Calculated properties

crystal	symmetry	case	theory	result	expt.
AlGa2P3	Imm2	at 8 GPa	DFT-PBEsol	lattice parameter a 3.753 angstrom; lattice parameter b 11.26 angstrom; lattice parameter c 5.307 angstrom; theoretical density 3.841 g/cm3; mean nearest-neighbour (NN) spacing 2.296 angstrom; average nearest-neighbor distance at the 4-coordinate Al site 2.304 angstrom	-
ordered In0.5Ga0.25Al0.25N	P3m1	-	DFT-PBE	lattice parameter a 3.367 angstrom; lattice parameter c 11.06 angstrom; theoretical density 5.845 g/cm3; mean nearest-neighbour (NN) spacing 1.992 angstrom; shortest bond length from In to its first coordination sphere 2.120 angstrom; distance from In to its farthest first-shell neighbor 2.206 angstrom	-
WReS2Te2	P-6m2	at a pressure of 1 GPa	rev-vdW-DF2	lattice parameter a 3.391 angstrom; lattice parameter c 12.74 angstrom; theoretical density 9.018 g/cm3; mean nearest-neighbour (NN) spacing 2.566 angstrom; average nearest-neighbor distance at the 6-coordinate W site 2.714 angstrom	-
ordered Zr0.5Ti0.5Si	P2_1/m	-	DFT-PBEsol	lattice parameter a 5.139 angstrom; lattice parameter b 3.697 angstrom; lattice parameter c 6.735 angstrom; theoretical density 5.069 g/cm3; mean nearest-neighbour (NN) spacing 2.530 angstrom; β angle of the conventional unit cell 91.21 deg	-
vacancy-ordered double perovskite Rb2PdI6	-	[111] axis strained uniaxially by +1.5%	DFT-PBEsol	lattice parameter a 11.07 angstrom; theoretical density 5.086 g/cm3; mean nearest-neighbour (NN) spacing 2.950 angstrom; shortest bond length from Rb to its first coordination sphere 3.891 angstrom; distance from Rb to its farthest first-shell neighbor 3.945 angstrom; ⟨ε⊥⟩ -0.368 %	unstrained Rb2PdI6 (Fm-3m): a = 11.185 Å (experimental value quoted from Schüpp et al.)
Na2SnCAsO7	P21/m	-	DFT-PBEsol	lattice parameter a 5.342 angstrom; lattice parameter b 7.025 angstrom; lattice parameter c 9.277 angstrom; theoretical density 3.469 g/cm3; mean nearest-neighbour (NN) spacing 1.708 angstrom; β angle of the conventional unit cell 90.64 deg	-
rhombohedral Al4C3	-	-	DFT-PBE	lattice parameter a 3.354 angstrom; lattice parameter c 25.13 angstrom; theoretical density 2.928 g/cm3; mean nearest-neighbour (NN) spacing 1.975 angstrom	a = 3.329, c = 24.933 Å (D7_1), density 2.99 g/cm³ (theoretical density)
ordered In0.25Al0.75P0.5Sb0.5	R3m	-	DFT (r2SCAN)	lattice parameter a 4.196 angstrom; lattice parameter c 41.09 angstrom; theoretical density 3.985 g/cm3; mean nearest-neighbour (NN) spacing 2.485 angstrom	-
intermetallic Fe5Co6Pt	Pmmm	-	DFT (LDA)	lattice parameter a 2.738 angstrom; lattice parameter b 5.666 angstrom; lattice parameter c 8.420 angstrom; theoretical density 10.53 g/cm3; mean nearest-neighbour (NN) spacing 2.383 angstrom; shortest bond length from Fe to its first coordination sphere 2.333 angstrom	-
SnPbSi2O8	Imm2	at a pressure of 5 GPa	DFT-PBEsol	lattice parameter a 6.437 angstrom; lattice parameter b 6.349 angstrom; lattice parameter c 5.997 angstrom; theoretical density 6.911 g/cm3; mean nearest-neighbour (NN) spacing 1.808 angstrom; average nearest-neighbor distance at the 6-coordinate Pb site 2.099 angstrom	-
ordered Cd0.8Hg0.2Te	Imm2	-	DFT-PBE	lattice parameter a 4.695 angstrom; lattice parameter b 23.43 angstrom; lattice parameter c 6.616 angstrom; theoretical density 5.880 g/cm3; mean nearest-neighbour (NN) spacing 2.867 angstrom	-
ordered Sn0.0625Si0.4375Ge0.5	P-4m2	-	DFT-PBEsol	lattice parameter a 3.966 angstrom; lattice parameter c 22.42 angstrom; theoretical density 4.221 g/cm3; mean nearest-neighbour (NN) spacing 2.417 angstrom; shortest bond length from Sn to its first coordination sphere 2.577 angstrom; distance from Sn to its farthest first-shell neighbor 2.577 angstrom	-